Computed values

1. ordered Hf0.75Ti0.25O2 (Amm2): DFT (PBEsol) V/N 10.5 Å3/atom
2. SiC3 (P-4m2), +3% biaxial strain in the (001) plane: GFN1-xTB (tight binding) V/N 8.5 Å3/atom
3. TiN: MEAM (force field) V/N 9.5 Å3/atom; vs measured: volume = 9.51 Å³/atom (diffraction)
4. LiCu5 (P6/mmm): r2SCAN meta-GGA V/N 13.5 Å3/atom
5. CdS (P3221): DFT-LDA V/N 20.0 Å3/atom; vs measured: CdS (F-43m): volume = 24.81 Å³/atom (diffraction)
6. PbCaTi2O6 (P4/mmm): DFT (PBEsol) V/N 11.7 Å3/atom
7. In7NP3As3 (Imm2), -0.75% biaxial strain in the (001) plane: GFN1-xTB (tight binding) V/N 25.3 Å3/atom
8. NiSnO3 (R-3): CHGNet 0.3.0 (machine-learned potential) V/N 11.5 Å3/atom
9. ScCu2InO4 (P-3m1): r2SCAN meta-GGA V/N 13.2 Å3/atom
10. TiCoNiSi6 (P3m1): DFT (PBEsol) V/N 13.9 Å3/atom
11. YMn4Cu3O12 (Im-3): PBE+U V/N 10.2 Å3/atom; vs measured: volume = 9.63 Å³/atom (diffraction)
12. FePtNi2 (P-6m2), -2.4% uniaxial strain along [1-100]: EAM (force field) V/N 11.8 Å3/atom
13. zinc-blende CuCl (F-43m), started as zinc blende: PBE+D3(BJ)+U V/N 19.2 Å3/atom; vs measured: volume = 19.90 Å³/atom (diffraction)
14. CuCo2GaO4 (C2/m), +0.8% biaxial strain in the (100) plane: DFT-LDA V/N 9.8 Å3/atom
15. CdPbSeTe (P3m1): PET-OMAD-S (machine-learned potential) V/N 36.7 Å3/atom
16. Mn2CuAs2O8 (P21/c): PBE+U V/N 13.5 Å3/atom
17. NbTiSi4 (C2/m): DFT (PBE) V/N 14.8 Å3/atom
18. Ga5AlP4As2 (Cm): GFN1-xTB (tight binding) V/N 22.7 Å3/atom
19. Li2SbBiO6 (R3): MACE-MPA-0 (machine-learned potential) V/N 12.4 Å3/atom
20. ZnIn2O4 (Pnma): MACE-MPA-0 (machine-learned potential) V/N 13.6 Å3/atom
21. Al3NO3 (R-3m), +1% uniaxial strain along [0001]: DFT (PBE) V/N 9.4 Å3/atom
22. ordered Ba0.5Sr0.5ZrO3 (R3m), +0.75% biaxial strain in the (0001) plane: DFT (PBEsol) V/N 14.5 Å3/atom
23. Hf2TiGeO8 (Cm): DFT (PBEsol) V/N 12.9 Å3/atom
24. YInN2 (P4/mmm): DFT-LDA V/N 13.3 Å3/atom
25. KScSn2O6 (Amm2): DFT (PBE) V/N 13.8 Å3/atom
26. ZrSSe (P3m1): PBE+D3(BJ) V/N 23.5 Å3/atom
27. MnZnS2 (Cm): DFT (PBEsol) V/N 19.5 Å3/atom
28. Pb3SnTi2O9 (Cm), +0.5% uniaxial strain along [010]: r2SCAN+SOC V/N 13.1 Å3/atom
29. CdZn2O3 (Cmc21): DFT (PBE) V/N 13.8 Å3/atom
30. Ni4In7Sb (R3m), +1.2% biaxial strain in the (0001) plane: CHGNet 0.3.0 (machine-learned potential) V/N 20.0 Å3/atom
31. Ti2TaNbW4 (P2/m), +1.5% uniaxial strain along [100]: PET-OMat-S (machine-learned potential) V/N 16.7 Å3/atom
32. InScO3 (P3m1): PBE+D3(BJ) V/N 13.0 Å3/atom